DFT results

## (010)-oriented WPSb surface (Cmc21), film thickness 12.1 Å
PBEsol results
mean distance to the nearest neighbour: 2.468 Å
distance between the film's outermost nuclei: 11.44 Å
shortest distance between two atoms: 2.355 Å

## Pb2SSe (P4/mmm), (110) surface, 12.2 Å film
revPBE results
remark: doubtful: it includes the strain energy of another functional's geometry
surface energy: 0.14 J/m2

## RuNiGe2 (P21)
MACE-MPA-0 (machine-learned potential) results
formation energy: -0.27 eV/atom

## (100)-oriented α-cristobalite SiO2 surface, film thickness 5.1 Å
optB86b-vdW results
electron affinity: 3.15 eV
expt.: SiO2 (phase not stated): electron affinity 0.9 eV

## TiNbO4 (Pmma), Ru-on-Ti substitution (RuTi), substituted fraction x = 1/4
r²SCAN results
density of states within about 0.4 eV of the Fermi level: 0.178 states/eV per atom

## SnSSe (Cm), ultrathin sheet, 1-layer
HSE06@PBE results
computed band gap: 1.56 eV
expt.: SnSSe (alloy, P-3m1): band gap 1.59 eV (nanostructure, diffuse reflectance)

## (0001)-oriented corundum-type Ga2O3 surface, film thickness 4.5 Å
SCAN results
remark: doubtful: it includes the strain energy of another functional's geometry
surface energy: 1.36 J/m2

## BiSbSeTe2, ultrathin sheet
PW91 results
electron affinity: 4.50 eV

## Bi2Sb2SeSTe4 (Cm), sheet, 2 layers
LDA results
remark: doubtful
electron affinity: 5.49 eV

## wurtzite AlP (P63mc), (10-10) surface, 13.5 Å film
HSE06@PBE results
ionization energy: 6.15 eV

## ordered Hf0.25Ti0.75O2 (P2), F-on-O substitution (FO) (site 3 of 4), 12.5% F doping
PBEsol results
lattice constant a: 4.673 Å
lattice constant b: 5.579 Å
lattice constant c: 5.018 Å
mean distance from the doped site to its 3 nearest neighbours: 2.147 Å
change in volume per atom: 2.430 %

## LiAlSi (P4/nmm)
r²SCAN results
density of states within about 0.4 eV of the Fermi level: 0.123 states/eV per atom

## Cd2SSe (R-3m)
PBE results
lattice constant a: 3.972 Å
lattice constant c: 39.02 Å

## WRuN (P4/nmm)
r²SCAN results
formation energy: -0.07 eV/atom

## Ag
PBE results
density of states within about 0.4 eV of the Fermi level: 0.301 states/eV per atom
shear modulus (Hill average): 27.46 GPa
Young's modulus (Hill average): 74.84 GPa
elastic constant C11: 110.5 GPa
elastic constant C12: 80.86 GPa
elastic constant C44: 41.43 GPa
expt.: shear modulus 30 GPa (bulk), Young's modulus 75 GPa (annealed), C11 124 GPa (single crystal, 300 K), C12 92 GPa (fcc), C44 46 GPa (fcc, single crystal)

## ZrCl4 (P2/c)
PBE+D3(BJ) results
mean distance from Zr to its 6 nearest neighbours: 2.501 Å

## CuNiAl2 (P4/mmm)
PBE results
density: 5.777 g/cm³
mean distance to the nearest neighbour: 2.543 Å
mean distance from Ni to its 8 nearest neighbours: 2.543 Å
mean distance from Cu to its 8 nearest neighbours: 2.543 Å

## GaAlNAs (R3m), neutral N vacancy (VN), 28-atom supercell, referenced to the pure elements
PBEsol results
formation energy: 0.83 eV

## Ca2MgPtPd (Imm2)
SevenNet-l3i5 (machine-learned potential) results
shear modulus (Hill average): 23.33 GPa
Young's modulus (Hill average): 62.55 GPa

## wurtzite MgTe (P63mc), (10-10) surface, 15.8 Å film
r²SCAN results
ionization energy: 6.14 eV

## ordered Mg0.5Zn0.5O, film, in (110) orientation,, approx. thickness: 8 Å, orientation: {100} (parent cubic basis), substitution: Fe for outermost Zn
PBE results
work function: 2.57 eV

## MgGeN2 (P3m1), neutral O interstitial (O_i), +2% biaxial epitaxial strain on (0001) (ordered-phase indexing), 36-atom simulation cell, elemental phases as reference
SevenNet-0+D3(BJ) (machine-learned potential) results
formation energy: -0.14 eV

## MoSi3C4 (P3m1)
vdW-DF-C09 results
computed band gap: 0.00 eV

## (010)-oriented YNbO4 surface (P2/c), film thickness 10.8 Å
r²SCAN results
ionization energy: 7.35 eV

## (100)-oriented CsCNS surface (Pnma), film thickness 11.9 Å
PBE0@PBE results
computed band gap: 5.87 eV

## ordered Sn0.5Ge0.5 (Pmm2)
PBE results
density of states within about 0.2 eV of the Fermi level: 0.097 states/eV per atom

## (0001)-oriented Pt2Ni surface (P-3m1), film thickness 12.9 Å
LDA results
net magnetic moment: 0.46 μB/atom

## ε-Fe3N, neutral N vacancy (VN), supercell size: 24 atoms
PBEsol results
density of states within about 0.4 eV of the Fermi level: 0.962 states/eV per atom
spin polarisation near the Fermi level: -30.68 %
net spin moment of the cell: 35.62 μB
largest spin moment on one atom: 2.354 μB

## Zn5S2Se2Te (R3m)
PBEsol results
hole mass (harmonic mean over directions): 0.251 m_e

## Zr2S2TeSe, ultrathin sheet
PBE results
remark: doubtful
work function: 4.99 eV

## GeSb2Se2Te2, neutral Se vacancy (VSe) (next to 3 Sb) in a sheet, 28-atom supercell, referenced to the pure elements
optB88-vdW results
remark: doubtful: it includes the strain energy of another functional's geometry
formation energy: 1.62 eV

## TaCu (R-3m), neutral Ta vacancy (VTa), copper-rich, 32 atoms/cell
SevenNet-l3i5 (machine-learned potential) results
formation energy: 1.90 eV